DFT results

formula  space group  case  expt.  method  remark  result
CdO  P4_2/mnm  (100) surface plane, film thickness 12.2 Å  -  GGA-PBEsol  -  mean nearest-neighbour (NN) spacing 2.131 angstrom; film thickness (nucleus to nucleus) 9.956 angstrom; shortest interatomic contact 2.080 angstrom
Sc2InGaO6  R3  neutral In-on-Sc antisite (site 1 of 2), 40-atom cell, from the pure elements  -  GGA-PBEsol  -  defect formation enthalpy ΔHf 4.93 eV
GeSi5C5Sn  P3m1  Sb substituting for Si (site 1 of 5), 1 in 15  -  PET-OMat-S (machine-learned potential)  -  substitution energy 3.42 eV
InGa4AlP6  P3m1  Ti substituting for Ga (site 1 of 4), 1 in 12  -  PBE0  -  total magnetization of the cell 1 μB; maximum local spin moment 0.869 μB
ordered InP0.5Sb0.5  R3m  (11-20) surface plane, film thickness 6.7 Å  -  RPBE  -  electron affinity χ 4.27 eV
α′-Ga2S3  Cc  (010) surface plane, film thickness 12.8 Å  bulk Ga2S3 (monoclinic, Cc): band gap 3.05 eV (single crystal, 300 K, thermoreflectance)  HSE06@PBE  -  calculated electronic band gap 2.77 eV
MoCoSi  F-43m  neutral interstitial H, cell size N_atoms = 24  -  GGA-PBE  -  total magnetization of the cell 4.016 μB
tetragonal rutile VO2  -  (100) surface plane, film thickness 6.9 Å  -  SevenNet-0 (machine-learned potential)  -  surface energy per unit area 0.67 J/m^2
GeBi2Sb2Te7  P3m1  neutral Bi vacancy (site 1 of 2), cell size N_atoms = 48  -  DFT-LDA  doubtful  total magnetization of the cell 0.211 μB; maximum local spin moment 0.019 μB
SnSSe  C2/m  atomically thin sheet, number of layers: 2  -  PBEsol+D3  -  electron affinity χ 5.36 eV
BiSb3S3Te3  -  Sb-site Sn (site 2 of 3) in a sheet, 1 out of 6  -  HSE  -  calculated ε(lowest unoccupied) − ε(highest occupied) 0.000 eV
beta-brass (CuZn)  -  -  formation enthalpy -24.1 kJ/mol, or -0.125 eV/atom (ordered)  PBE+D3(BJ)  doubtful: it includes the strain energy of another functional's geometry  formation enthalpy -0.10 eV/atom
NaLiCO3  C2/m  -  -  GGA-PBEsol  -  formation enthalpy -1.78 eV/atom
ordered In0.4Ga0.2Al0.4P  Cm  neutral P-on-In antisite (site 2 of 2), vs. pure elements, 30 atoms/cell  -  MACE-MPA-0 (machine-learned potential)  -  defect formation enthalpy ΔHf 1.73 eV
HfSi4C5  I-4  neutral C vacancy (next to 4 Si), 40-atom cell, from the pure elements  -  PET-MAD-S 1.6 (machine-learned potential)  -  defect formation enthalpy ΔHf 3.64 eV
InGaNSb  R3m  -  -  r2SCAN+D3(BJ)  doubtful: it includes the strain energy of another functional's geometry  formation enthalpy 0.02 eV/atom